Computed values

Compound & Space group & Functional & Result & experimental value \\
\hline
Al1 Be4 Pd1 & F-43m & r2SCAN & real part of the dielectric function at 633 nm 11; ε″(633 nm) 9.7 & - \\
cobalt ludwigite (Co3O2(BO3)) & - & r2SCAN+U & E_f -1.7 eV per atom & - \\
AgCoSe2 & R3m & HSE06 & theoretical E_gap 0.8 eV & - \\
Mg4In3Bi & Pmma & r2SCAN & mean Bader basin volume V_Bader of Mg 8.7 Å3; mean Bader basin volume V_Bader of In 37.9 Å3; mean Bader basin volume V_Bader of Bi 42.7 Å3 & - \\
Ti4SnC2Se & P-6m2 & r2SCAN & volume 14 Å³ per atom & - \\
Fe3 Ni1 & P4/mmm & r2SCAN & dip position in the reflection spectrum 560 nm; reflectance R(λ_dip) 53 % & - \\
La1 Mg2 Sn2 & I4/mmm & r2SCAN & bulk elastic modulus 54 GPa & - \\
Cr1 Mg2 O11 V3 & P-1 & HSE06 & theoretical E_gap 3.7 eV & - \\
Al1 Ga1 Sb2 & R3m & r2SCAN+rVV10 & energy above the hull (EAH) 3 meV per atom; cohesive energy 3.31 eV per atom; mass per unit volume 4.90 g/cm³; formation energy with SOC -0.218 eV per atom & - \\
Ga1 La3 Ni3 & Cmcm & r2SCAN & average Bader charge of La 1.13 e; average Bader charge of Ni -0.94 e; average Bader charge of Ga -0.57 e & - \\
Mn1 Ni1 Zn2 & Fm-3m & r2SCAN & E_f -0.2 eV per atom & - \\
Co3 O8 Te1 & P63mc & r2SCAN+U & Co–O nearest-neighbor distance 1.84 Å; Te–O nearest-neighbor distance 1.90 Å & - \\
Ni1 Te6 Ti3 & R-3 & r2SCAN & net magnetic moment μ 0.0 μB/atom & - \\
K2PbCuF8 & P-1 & HSE06 & theoretical lowest direct bandgap 4.17 eV; theoretical band gap in the presence of spin-orbit coupling 3.91 eV & - \\
Mg2 Pt1 Si1 & P63/mmc & r2SCAN & Pt 5d projected DOS at the Fermi level (states/eV per Pt atom) 0.13; Si 3p projected DOS at the Fermi level (states/eV per Si atom) 0.36 & - \\
Br12 Os1 Se2 & C2/m & r2SCAN+rVV10 & avg. spin mag. moment per Os (own + induced) 2 μB & - \\
Al3 Ca3 Zn8 & Immm & r2SCAN & real part of the dielectric function at 633 nm -13; ε″(633 nm) 24 & - \\
C18H20N4NiO6 & P-1 & r2SCAN+rVV10 & opposite-spin valence band edge below the VBM 0.25 eV; energy separation between the spin-up and spin-down conduction band minima 0.05 eV & - \\
PaTcIn & C2/m & r2SCAN & mean Bader basin volume V_Bader of Pa 23.1 Å3; mean Bader basin volume V_Bader of Tc 20.9 Å3; mean Bader basin volume V_Bader of In 22.3 Å3 & - \\
Bi1 O4 P1 & I41/amd & HSE06 & theoretical lowest direct bandgap 6.04 eV; theoretical band gap in the presence of spin-orbit coupling 4.88 eV; theoretical lowest direct bandgap including spin-orbit interaction 4.88 eV & Bi1 O4 P1 (P21/c): band gap = 3.92 eV (powder, diffuse reflectance) \\
C13H14ClN3O2 & P21 & r2SCAN+rVV10 & theoretical lowest direct bandgap 3.57 eV & - \\
Ba1 F7 Mg1 V1 & P21/c & r2SCAN+U & zz component of the Ba electric-field-gradient tensor in its principal axis system -5.07 ×10²¹ V/m²; asymmetry parameter η of the Ba EFG tensor 0.79; modulus of the barium nuclear quadrupole coupling e²Qq/h 29.0 MHz; highest NQR transition frequency for Ba 15.9 MHz; zz component of the Mg electric-field-gradient tensor in its principal axis system -1.06 ×10²¹ V/m²; asymmetry parameter η of the Mg EFG tensor 0.87 & - \\
Cu2 Hg1 In2 S5 & Cm & r2SCAN & second-order elastic constant C46 -5.2 GPa & - \\
SbAsP2 & Cm & r2SCAN+rVV10 & zz component of the Sb electric-field-gradient tensor in its principal axis system -19.3 ×10²¹ V/m²; asymmetry parameter η of the Sb EFG tensor 0.11; modulus of the antimony nuclear quadrupole coupling e²Qq/h 253 MHz; highest NQR transition frequency for Sb 75.7 MHz; zz component of the As electric-field-gradient tensor in its principal axis system -14.9 ×10²¹ V/m²; asymmetry parameter η of the As EFG tensor 0.31 & - \\